optB86b-vdW run on TiNiPd2 (space group P4/mmm) finished: heat of formation = -0.57 eV per atom
PBEsol on HSE06 bands+SOC run on Si7Sn (space group P-4m2, tetragonal) (remark: doubtful) finished: spherically averaged electron mobility μn (300 K) = 753.9 cm2/V·s, μn (⊥ c, T = 300 K) = 1087 cm2/V·s, μe along c at 300 K = 87.70 cm2/V·s, average electron mobility in the strained plane at 300 K = 1087 cm2/V·s, μn (300 K, normal to strain plane) = 87.70 cm2/V·s, μp at 300 K (isotropic average) = 2588 cm2/V·s
BLYP+D3 run on Br2K2ORb2 (space group I4/mmm, tetragonal) finished: single-crystal elastic constant C33 = 33.27 GPa, single-crystal elastic constant C44 = 6.24 GPa, isotropic Poisson ratio (VRH) = 0.272, longitudinal wave speed cL in a polycrystal = 3.325 km/s, transverse acoustic velocity vT in polycrystalline form = 1.862 km/s, θD from the mean sound velocity = 186.8 K
r²SCAN run on Ca2Ir3Si (space group R-3m, rhombohedral) finished: lattice parameter along the a axis = 5.495 Å, c = 11.84 Å, crystallographic density Dx = 11.03 g cm⁻³, ⟨dNN⟩ = 2.665 Å
r²SCAN run on niobium(III) nitride (NbN) (space group I41md, tetragonal), +2.4% biaxial strain parallel to (001), zero out-of-plane strain finished: energy relative to the unstrained structure = 31.86 meV per atom, mean in-plane normal stress in the tension-positive convention = 18.71 GPa
r²SCAN run on AsBaO6Rh (space group P312, trigonal) (remark: without LO-TO splitting) finished: ω_max(Γ) = 699 1/cm
r²SCAN run on Ag4TiSe4 (space group I-42m) (remark: without LO-TO splitting) finished: ω_max(Γ) = 296 1/cm
r²SCAN run on Mg3Se5Zn2 (space group I-4m2, tetragonal) finished: static dielectric constant κ = 7.8
HSE run on magnesium carbodiimide (MgCN2) (space group R-3m, rhombohedral), +0.75% (0001) biaxial strain finished: calculated bandgap = 5.18 eV
optPBE-vdW run on Lu3Sb2Te2Y (space group Cm, monoclinic) finished: density of states within about 0.2 eV of the Fermi energy = 0.423 states/eV per atom
PET-MAD-S 1.6+D3(BJ) (machine-learned potential) run on Cd5HgS4Te2 (space group R3, rhombohedral) finished: single-crystal elastic constant C44 = 11.25 GPa, isotropic Poisson ratio (VRH) = 0.376, longitudinal wave speed cL in a polycrystal = 3.490 km/s, transverse acoustic velocity vT in polycrystalline form = 1.557 km/s, θD from the mean sound velocity = 172.2 K
GGA-PBEsol run on Bi2La5LuO6 (space group Cm, monoclinic) (remark: doubtful: the gap is so narrow that the bands may be inverted) finished: conduction-band effective mass = 1.31 m_0
mBEEF run on GeSSc2Te3 (space group R3m, rhombohedral) finished: density of states within about 0.2 eV of the Fermi energy = 0.245 states/eV per atom
HSE run on Ca3CuSr (space group Pm-3m, cubic) (remark: doubtful) finished: density of states within about 0.2 eV of the Fermi energy = 1.191 states/eV per atom
r²SCAN run on Cu2InRh (space group I-4m2, tetragonal), at the lattice parameters of RhZn2In finished: ⟨dNN⟩ = 2.729 Å, avg. NN distance at the Cu site (12 neighbors) = 2.790 Å
PBEsol+D3(BJ) run on silver indium ditelluride (AgInTe2) (space group R3m, rhombohedral) finished: heat of formation = -0.07 eV per atom [lab value: AgInTe2 (I-42d): formation enthalpy = -0.2982 eV/atom (powder, 298 K, solid-state EMF at 420-489 K)]
WC run on Cl6Cs2S (space group Fm-3m, cubic) (remark: without LO-TO splitting) finished: ω_max(Γ) = 348 1/cm
PBEsol+DMFT run on L12 Pt3Ti finished: highest long-lived on-site d-electron moment in the paramagnetic (PM) phase = 0.092 Bohr magnetons, largest instantaneous d-shell magnetic moment = 1.553 Bohr magnetons, quasiparticle mass enhancement factor m*/mb = 1.076
r²SCAN run on Ti3Cu (space group Fm-3m) (remark: doubtful: the cells may be in different spin or electronic states, so their differences needn't come from the stated change) finished: net magnetization = 1.17 μ_B/atom
r2SCAN+rVV10 run on C6Mo3Si2Ti (space group P3m1, trigonal), under uniaxial strain of +1.5% in the [0001] direction, other dimensions fixed finished: density of states within about 0.4 eV of the Fermi energy = 0.420 states/eV per atom
PET-OMat-S (machine-learned potential) run on AuCuHfZn (space group F-43m, cubic) finished: K0 = 132 GPa
r²SCAN run on Lu3S2 (space group R-3m, rhombohedral) finished: lowest ω_opt(Γ) (< 0 if imaginary) = 77.94 1/cm
HSE run on AlCrS3 (space group Cmc21, orthorhombic), at the lattice parameters of CrAlSe3 finished: net magnetization = 0.60 μ_B/atom
r²SCAN run on FrKI2 (space group R-3m), +3% biaxial strain in the (0001) plane finished: lattice parameter along the a axis = 5.425 Å, c = 25.51 Å, crystallographic density Dx = 3.953 g cm⁻³, ⟨dNN⟩ = 3.716 Å, minimum distance from K to its nearest neighbors = 3.640 Å, distance from K to its farthest first-shell neighbor = 3.640 Å
r²SCAN run on GaInN4Sc2 (space group Cmmm, orthorhombic), +2.4% (100) biaxial strain finished: atomic volume = 11.8 Å³/atom
GGA-PBEsol run on Cs2K2ZnAs2 (space group R-3m) finished: heat of formation = -0.41 eV per atom
PBEsol+D3(BJ) run on In2GaP3 (space group P3m1), -1.5% biaxial strain in the (0001) plane finished: calculated bandgap = 0.73 eV
HSE run on AlCa2Ir2Si (space group P4mm, tetragonal) finished: density of states within about 0.2 eV of the Fermi energy = 0.376 states/eV per atom
HSE run on Ag3BiS4 (space group I-42m, tetragonal) finished: heat of formation = -0.08 eV per atom
GGA-PBEsol run on zinc-blende aluminium antimonide, -2.4% (001) biaxial strain finished: energy relative to the unstrained structure = 9.002 meV per atom, mean in-plane normal stress in the tension-positive convention = -2.079 GPa
PET-OMAD-S (machine-learned potential) run on SrBePH (space group P3m1), on the lattice of CaBePH finished: lowest ω_opt(Γ) (< 0 if imaginary) = 231.3 1/cm
HSE run on BHf5N4 (space group I4/m, tetragonal) (remark: without LO-TO splitting) finished: ω_max(Γ) = 695 1/cm